## CCl2F3I in Cmce
LDA results
calculated band gap: 2.00 eV

## C10H4Cl2N4Te4 in P21/c
rVV10 results
volume: 15.8 Å³/atom

## GaAl4AsSb4 in Cm
PBEsol results
electron effective mass: 0.20 m_e

## Fe4Co4SiGe3 in Cm
PET-OMat-S (machine-learned potential) results
transverse speed of sound in a polycrystal: 2.598 km/s
elastic Debye temperature: 382.9 K

## C15 NbCo2 in Fd-3m
HSE12 results
density of states within about 0.2 eV of the Fermi level: 0.654 states/eV per atom
shear modulus (Hill average): 97.37 GPa
Young's modulus (Hill average): 258.4 GPa
elastic constant C11: 392.5 GPa
elastic constant C12: 177.2 GPa
elastic constant C44: 91.08 GPa
lab value: Young's modulus = 290 GPa (nanoindentation)

## La4Zn4Mg3In in Pm
HSE06 results
volume: 25.7 Å³/atom

## NiCu5 in R32
PET-OMat-S (machine-learned potential) results
formation energy: 0.02 eV/atom

## RhGa2 in Fm-3m
r2SCAN results
elastic constant C44: 28.31 GPa
Poisson's ratio (Hill average): 0.420
longitudinal speed of sound in a polycrystal: 4.540 km/s

## Mo4RhPt in F-43m, in the Cr4RhPt lattice
SCAN results
density of states within about 0.2 eV of the Fermi level: 0.614 states/eV per atom

## CrPt3Se8 in C2/m
rev-vdW-DF2 results
magnetic moment: 0.23 μB/atom

## C20H8Cl4N2 in P21/c, at 3 GPa
HSE06+D3(BJ) results
calculated band gap: 0.76 eV

## Sc2Zn5In in Amm2
WC results
density of states within about 0.2 eV of the Fermi level: 0.473 states/eV per atom

## C7H5N3S6 in P-1
TASK results
hole mass (harmonic mean over directions): 1.695 m_e

## ScAgSn2Se4 in P1
r2SCAN results
electron effective mass: 0.75 m_e

## Ba2TaGeO6 in P4/mmm
HSE06 results
density of states within about 0.2 eV of the Fermi level: 0.065 states/eV per atom
shear modulus (Hill average): 89.28 GPa
Young's modulus (Hill average): 214.8 GPa
elastic constant C11: 309.0 GPa
elastic constant C12: 92.58 GPa
elastic constant C13: 63.40 GPa

## V3Nb3Ge2Si in P-62m, under an applied pressure of 5 GPa
OFR2 results
calculated band gap: 0.00 eV